DFT results

rhombohedral CaZnCdSO6 [R3, rhombohedral]
functional: r²SCAN
remark: doubtful: the cells may differ in a second way, such as a distortion that only some of them made, so their differences needn't come from the stated change
cell volume per atom: 10.7 Å3/atom

fluorite TiO2 [Fm-3m, cubic]
functional: PBEsol+U
calculated minimum direct band gap: 2.268 eV
lab value: TiO2 (anatase, I41/amd): smallest direct gap = 3.98 eV (experiment quoted from earlier work)

triclinic C10H6S2 [P-1, triclinic]
functional: rVV10
conduction-band effective mass: 1.49 m_0

hexagonal LiO, -4.5% biaxial strain in (10-10), no Poisson relaxation
functional: r²SCAN
conduction-band effective mass: 1.01 m_0